Simulation summary

HSE06 gives PtBiTe in Pmn2$_{1}$, no. 31 a density of states within about 0.2 eV of the Fermi energy of 0.425 states/eV per atom.

r2SCAN predicts that Ag$_{3}$Au$_{3}$O$_{4}$ in R-3m, no. 166 has a density of states within about 0.2 eV of the Fermi energy of 0.690 states/eV per atom.

r2SCAN gives HfPt$_{2}$Ni in I4/mmm, no. 139 a density of states within about 0.2 eV of the Fermi energy of 0.516 states/eV per atom, an average Fermi velocity of 3.748 10⁵ m/s, a ħω_p (directional average) of 4.127 eV, a basal-plane Drude plasma energy ħω_p of 3.991 eV, a Drude plasma energy ħω_p along the c axis of 4.387 eV and a direction-averaged resistivity scaling figure of merit (ρ$_{0λ}$) of 15.09 10⁻¹⁶ Ω m².

HSE06 gives LaGaAsF in P4/nmm, no. 129 a density of states within about 0.2 eV of the Fermi energy of 0.402 states/eV per atom.

LDA predicts that HfNiP in P-6m2, no. 187 has a density of states within about 0.2 eV of the Fermi energy of 0.541 states/eV per atom and an average Fermi velocity of 4.360 10⁵ m/s.

r2SCAN gives Rh$_{2}$PtCu$_{2}$Al$_{3}$ in Cmm2, no. 35 a density of states within about 0.2 eV of the Fermi energy of 0.341 states/eV per atom.

PBEsol predicts that YZn$_{3}$Ni$_{2}$ in Cmmm, no. 65 has a density of states within about 0.2 eV of the Fermi energy of 0.575 states/eV per atom, an arithmetic mean of the Voigt and Reuss shear moduli of 55.67 GPa, a Young's modulus (Voigt–Reuss–Hill average) of 144.8 GPa, a ν (Hill average) of 0.300, a longitudinal wave speed c$_{L}$ in a polycrystal of 5.093 km s⁻¹ and a polycrystalline transverse sound velocity of 2.721 km s⁻¹.

AM05 predicts that Ni$_{5}$AuSn$_{2}$ in Amm2, no. 38 has a density of states within about 0.2 eV of the Fermi energy of 0.607 states/eV per atom.

AM05 gives Ti$_{2}$PdNi$_{3}$Al$_{2}$ in P-4m2, no. 115 a density of states within about 0.2 eV of the Fermi energy of 0.835 states/eV per atom.

PBEsol+SOC gives Y$_{2}$GaGe in Amm2, no. 38 a density of states within about 0.2 eV of the Fermi energy of 0.665 states/eV per atom and an average Fermi velocity of 3.380 10⁵ m/s.

v2-sregTM predicts that ZnPbBi$_{2}$ in I-42d, no. 122 has a density of states within about 0.2 eV of the Fermi energy of 0.194 states/eV per atom.

HSE06 predicts that YCu$_{2}$Ga$_{2}$ in I4/mmm, no. 139 has a density of states within about 0.2 eV of the Fermi energy of 0.369 states/eV per atom.

r²SCAN+SOC predicts that RuAuZn$_{2}$ in Fm-3m, no. 225 (on the lattice of RuCuZn2) has a density of states within about 0.2 eV of the Fermi energy of 0.322 states/eV per atom and an average Fermi velocity of 6.307 10⁵ m/s.

r²SCAN+D3(BJ) predicts that Zr3SSe3Te2 in P3m1 has a density of states within about 0.2 eV of the Fermi energy of 0.171 states/eV per atom.

r²SCAN+SOC predicts that Sc$_{2}$Ti$_{3}$Ir in R-3m, no. 166 has a density of states within about 0.2 eV of the Fermi energy of 1.069 states/eV per atom, a maximum spin magnetic moment on a single atom of 0.657 μB and a maximum on-site orbital magnetic moment (absolute value) of 0.031 μB.

PBEsol predicts that Hf2CS MAX phase in P63/mmc has a density of states within about 0.2 eV of the Fermi energy of 0.180 states/eV per atom.

PBEsol+SOC gives CoPdB2 in Amm2 a density of states within about 0.2 eV of the Fermi energy of 0.520 states/eV per atom.

PBEsol predicts that Zr$_{2}$CAs in R3m, no. 160 has a density of states within about 0.2 eV of the Fermi energy of 0.669 states/eV per atom, an average Fermi velocity of 3.550 10⁵ m/s, an arithmetic mean of the Voigt and Reuss shear moduli of 64.72 GPa, a Young's modulus (Voigt–Reuss–Hill average) of 172.2 GPa, an elastic constant C$_{11}$ of 209.0 GPa and an elastic constant C$_{12}$ of 139.9 GPa.

PBEsol gives Sr3InO in Pm-3m (on the lattice of Ba3InO) a density of states within about 0.2 eV of the Fermi energy of 0.864 states/eV per atom.

When unstrained NiSi2 (Fm-3m) is measured, the plasma energy is 4.6 eV (Drude fit to optical constants). When unstrained NiSi2 (Fm-3m) is measured, the plasma energy is 4.6 eV. PBEsol gives NiSi$_{2}$ in Fm-3m, no. 225 (+1% biaxial strain in the (001) plane) a density of states within about 0.2 eV of the Fermi energy of 0.298 states/eV per atom, an average Fermi velocity of 6.564 10⁵ m/s, a ħω_p (directional average) of 5.506 eV, a basal-plane Drude plasma energy ħω_p of 5.599 eV, a Drude plasma energy ħω_p along the c axis of 5.317 eV and a direction-averaged resistivity scaling figure of merit (ρ$_{0λ}$) of 12.92 10⁻¹⁶ Ω m².

PBEsol gives AgSn$_{2}$ in R-3m, no. 166 a density of states within about 0.2 eV of the Fermi energy of 0.447 states/eV per atom and an average Fermi velocity of 10.01 10⁵ m/s.

optPBE-vdW predicts that YTi2 in R-3m (on the lattice of YSc2) has a density of states within about 0.2 eV of the Fermi energy of 1.864 states/eV per atom and an average Fermi velocity of 1.719 10⁵ m/s.

HISS predicts that Ag$_{2}$Si in R-3m, no. 166 has a density of states within about 0.2 eV of the Fermi energy of 0.183 states/eV per atom.

r2SCAN gives Mn$_{2}$GaGe in Fm-3m, no. 225 a density of states within about 0.2 eV of the Fermi energy of 0.795 states/eV per atom, an average Fermi velocity of 4.326 10⁵ m/s, a DOS spin polarization near E$_{F}$ of -50.36 % and a maximum spin magnetic moment on a single atom of 3.580 μB.